{"compound": "MnFeNi₂P₂", "space_group": "Pmn2₁, #31", "system": "+2% biaxial strain in the (001) plane, other dimensions held", "method": "DFT-PBEsol", "calculated band gap E_g [eV]": 0.0}
{"compound": "PtCoGeSi", "space_group": "Pm, #6", "system": "+3% biaxial strain in the (100) plane", "method": "DFT-PBE", "electronic density of states near the Fermi level (within about 0.2 eV) [states/eV per atom]": 0.200}
{"compound": "Si2N2O", "space_group": "Cmc21", "method": "DFT-PBEsol", "softest optical mode frequency at q = 0 (negative if unstable) [cm-1]": 175.5, "mean electronic dielectric constant ε_∞": 3.392, "mean long-wavelength refractive index": 1.842, "measured": "refractive index = 1.74 (sinoite, at 589 nm, least principal value)"}
{"compound": "NbP₂", "space_group": "C2/m, #12", "method": "SevenNet-0 (machine-learned potential)", "average volume per atom [Å³/atom]": 16}
{"compound": "HfZrO₄", "space_group": "Pmmn, #59", "method": "DFT-PBEsol", "shear modulus (VRH average) [GPa]": 70.50, "Young's modulus (Voigt–Reuss–Hill average) [GPa]": 188.8, "ν_H": 0.339, "isotropic aggregate V_P [km s⁻¹]": 5.877, "polycrystalline transverse sound velocity [km s⁻¹]": 2.900}
{"compound": "Li₃Ag₂", "space_group": "P4/mmm, #123", "method": "DFT-PBEsol", "electronic density of states near the Fermi level (within about 0.2 eV) [states/eV per atom]": 0.320}
{"compound": "Hf₂S₂SeTe", "space_group": "P3m1, #156", "method": "revPBE", "calculated band gap E_g [eV]": 0.0}
{"compound": "W₃Ag", "space_group": "P2/m, #10", "method": "DFT (LDA)", "remark": "doubtful: it includes the strain energy of another functional's geometry", "ΔE_f [eV per atom]": 0.5}
{"compound": "NaLaSn2O6", "space_group": "I-42m", "method": "rev-vdW-DF2", "average electron effective mass [m_0]": 0.30}
{"compound": "ferroelectric NaNO₂", "system": "+0.8% uniaxial strain along [010]", "method": "DFT-PBE", "softest optical mode frequency at q = 0 (negative if unstable) [cm-1]": 126.3}
{"compound": "Sr₃Zr₂SnO₉", "space_group": "P4/mmm, #123", "system": "at 4 GPa", "method": "rigid-ion Morse (force field)", "average volume per atom [Å³/atom]": 14}
{"compound": "pyrochlore Y₂Mn₂O₇", "system": "no spin", "method": "DFT-PBEsol", "unit-cell parameter a [Å]": 9.794, "ρ [g/cc]": 5.652, "average distance from each atom to its closest neighbor [Å]": 1.944, "measured": "Y2Mn2O7 (Fd-3m): a = 9.901 Å (powder)"}
{"compound": "SnGeSSe", "system": "two-dimensional structure", "method": "SCAN", "remark": "doubtful: it includes the strain energy of another functional's geometry", "ΔE_f [eV per atom]": -0.2}
{"compound": "InGa₂N₃", "space_group": "P3m1, #156", "system": "-1.2% uniaxial strain along [1-100]", "method": "GFN1-xTB (tight binding)", "average volume per atom [Å³/atom]": 14}
{"compound": "GaBAs₂", "space_group": "R3m, #160", "system": "-1% biaxial strain in the (10-10) plane", "method": "DFT-PBEsol", "length of lattice vector c [Å]": 18.29, "ρ [g/cc]": 5.343, "average distance from each atom to its closest neighbor [Å]": 2.164, "shortest B–neighbor distance in the first coordination shell [Å]": 2.051, "distance from B to its farthest first-shell neighbor [Å]": 2.230, "ε_zz (z normal to the (101̄0) plane) [%]": 0.557}
{"compound": "Zn2SSe", "space_group": "P3m1", "system": "-1.5% uniaxial strain along [0001]", "method": "PET-OMat-S (machine-learned potential)", "strain energy [meV/atom]": 1.711, "tension-positive uniaxial stress [GPa]": -1.630}
{"compound": "V₂F", "space_group": "Fmmm, #69", "method": "DFT-PBE", "electronic density of states near the Fermi level (within about 0.2 eV) [states/eV per atom]": 1.022, "mean Fermi speed [10⁵ m/s]": 2.785}
{"compound": "ZrTiN2", "space_group": "P4/mmm", "method": "revTPSS", "remark": "doubtful: it includes the strain energy of another functional's geometry", "ΔE_f [eV per atom]": -1.8}
{"compound": "ZnZrO₃", "space_group": "R3c, #161", "method": "DFT-PBE", "calculated smallest valence-to-conduction band gap at the same k-point [eV]": 3.557}
{"compound": "YFe₃", "space_group": "R3̄m, #166", "system": "+0.8% biaxial strain in the (0001) plane", "method": "DFT-PBE", "ε_zz (z normal to the (0001) plane) [%]": -0.504}
{"compound": "NbWTa₂Se₈", "space_group": "P3m1, #156", "system": "at 6 GPa", "method": "PBE+D3(BJ)", "unit-cell parameter a [Å]": 3.316, "length of lattice vector c [Å]": 24.16, "ρ [g/cc]": 9.167, "average distance from each atom to its closest neighbor [Å]": 2.554, "mean distance between the tantalum site and the 6 closest atoms [Å]": 2.562}
{"compound": "rock-salt InSb", "space_group": "Fm-3m", "system": "+1% uniaxial strain along [111]", "method": "DFT-PBEsol", "remark": "doubtful: the k-mesh, or the interpolation on it, may be too coarse", "electronic density of states near the Fermi level (within about 0.2 eV) [states/eV per atom]": 0.614, "mean Fermi speed [10⁵ m/s]": 10.09}
{"compound": "TaNbAsP", "space_group": "Imm2", "system": "-0.5% biaxial strain in the (100) plane", "method": "DFT-PBEsol", "strain energy [meV/atom]": 0.824, "mean in-plane stress σ_∥ (positive = tensile) [GPa]": -1.607}
{"compound": "CdI2-type HfSe₂", "method": "rev-vdW-DF2", "average volume per atom [Å³/atom]": 25}